ZrSn2S2Se4 (C2/m); rev-vdW-DF2; formation energy -0.66 eV per atom
HfSSe (P3m1), -1.5% biaxial strain in the (0001) plane; AK13; calculated smallest direct gap 2.143 eV
ReWSe2Te2 (P3m1); SCAN; density of states within about 0.2 eV of the Fermi level 0.342 states/eV per atom; spin polarisation near the Fermi level 81.32 %; largest spin moment on one atom 0.915 μB
PdPtNi2Ge2 (P4mm); HSE06 hybrid DFT; density of states within about 0.2 eV of the Fermi level 0.133 states/eV per atom
Hf2N2Te (P6_3/mmc); DFT (PBEsol); elastic constant C33 236.4 GPa; elastic constant C44 77.24 GPa; Poisson's ratio (Hill average) 0.304; longitudinal speed of sound in a polycrystal 4.797 km/s; transverse speed of sound in a polycrystal 2.547 km/s; elastic Debye temperature 337.1 K
ScZr3N4 (Cmmm); r2SCAN meta-GGA; density of states within about 0.2 eV of the Fermi level 0.286 states/eV per atom
TaNbCuAl3 (R3m), +2% [1-100] uniaxial strain; PET-MAD-S 1.6 (machine-learned potential); energy relative to the unstrained cell 4.791 meV/atom; uniaxial stress, positive in tension 4.984 GPa
Gd2Si2O7 (gadolinium pyrosilicate) (C2/m); rigid-ion Morse (force field); volume 13.6 Å³ per atom [measured: Gd2Si2O7 (P-1): volume 12.29 Å³/atom (diffraction)]
SrCaAuGa (R3m), in the unit cell of SrCaRhGa; r2SCAN meta-GGA; mean distance to the nearest neighbour 2.834 Å; mean distance from the Au site to its 3 nearest neighbours 2.459 Å
MgCd2S3 (P3m1), +1.2% biaxial strain in the (0001) plane; HSE06@PBE; calculated smallest direct gap 2.529 eV
SnHf2SiO8 (Immm); DFT (PBEsol); bulk modulus 225 GPa
Al2BP2As (P3m1), +1% biaxial strain in (0001), no Poisson relaxation; DFT (PBEsol); energy relative to the unstrained cell 2.398 meV/atom; mean in-plane stress, positive in tension 2.101 GPa
Y3Au2In (P4/mmm), biaxially strained by -1% in the (100) plane; PET-OMat-S (machine-learned potential) (remark: without LO-TO splitting); highest zone-center phonon frequency 162 cm⁻¹
Ca2ICl3 (Cm); rVV10; calculated band gap 3.85 eV
Na3Ti2CoO6 (C2/m); DFT (PBEsol); volume 10.4 Å³ per atom
Y2Ir2Ag (Immm); DFT (PBEsol); lowest optical phonon at the zone centre (negative if imaginary) 85.32 cm⁻¹; electron-phonon coupling constant λ 0.418; electrons' mean free path at 300 K 6.514 nm
WRu2Ir (P4/mmm); r2SCAN meta-GGA; density of states within about 0.2 eV of the Fermi level 0.659 states/eV per atom; mean Fermi velocity 5.053 10⁵ m/s; Drude plasma energy (mean over directions) 6.239 eV; Drude plasma energy (in the basal plane) 6.284 eV; Drude plasma energy (along c) 6.150 eV; resistivity times mean free path, ρλ (mean over directions) 7.653 10⁻¹⁶ Ω m²
Zr2InS (R3m); HSE06 hybrid DFT; density of states within about 0.2 eV of the Fermi level 0.421 states/eV per atom; mean Fermi velocity 4.890 10⁵ m/s
In5N2PAs2 (R3m), +2.4% biaxial strain in (0001), no Poisson relaxation; HISS; calculated band gap 0.00 eV
ScAgGa (P-6m2), -0.75% uniaxial strain along [1-100]; DFT (PBEsol); density of states within about 0.2 eV of the Fermi level 0.726 states/eV per atom; mean Fermi velocity 4.314 10⁵ m/s; energy relative to the unstrained cell 0.487 meV/atom; uniaxial stress, positive in tension -1.239 GPa
Cu2S3 (Fdd2), in the unit cell of Ag2S3; PBE0-1/3; calculated band gap 3.35 eV
ZrGeO4 (Cmmm), +3% biaxial strain in the (001) plane, other dimensions held; r2SCAN meta-GGA; mean distance to the nearest neighbour 1.980 Å; shortest distance from Zr to its first shell of neighbours 2.079 Å; longest distance from Zr to its first shell of neighbours 2.196 Å
MoRu7 (Fmm2); DFT (PBEsol) (remark: without LO-TO splitting); highest zone-center phonon frequency 262 cm⁻¹
BaCrF6 (R-3m), biaxially strained by +1% in the (0001) plane; r2SCAN meta-GGA (remark: doubtful: the run may have ended in a false, metastable or unconverged electronic or spin state); lowest optical phonon at the zone centre (negative if imaginary) -631.2 cm⁻¹
Mg4Cu4SnSb3 (P-43m); DFT (PBEsol); bulk modulus 74 GPa
Cd3Sn2Se2Te3 (R3m); HSE06 hybrid DFT; calculated band gap 0.00 eV
In2AlGaB2N6 (P1), pressure: 4.5 GPa; r2SCAN meta-GGA (remark: without LO-TO splitting); highest zone-center phonon frequency 1306 cm⁻¹
BaSrCa2Ni4Si4 (I4mm); OFR2; calculated band gap 0.00 eV
Pt3SSe5 (R3); HSE06+D3(BJ) (remark: doubtful: it relaxed to a cell whose proportions differ from the given one's by over 8%); volume 18.8 Å³ per atom
Pd2Ni (I4/mmm), +2% [001] uniaxial strain; SevenNet-l3i5 (machine-learned potential) (remark: doubtful: it relaxed to a cell whose proportions differ from the given one's by over 8%); volume 13.9 Å³ per atom
TaTi5Rh2 (P-4m2); OFR2; density of states within about 0.2 eV of the Fermi level 1.290 states/eV per atom
defect zinc-blende Si3P4; MS2 (remark: doubtful: it includes the strain energy of another functional's geometry); formation energy -0.12 eV per atom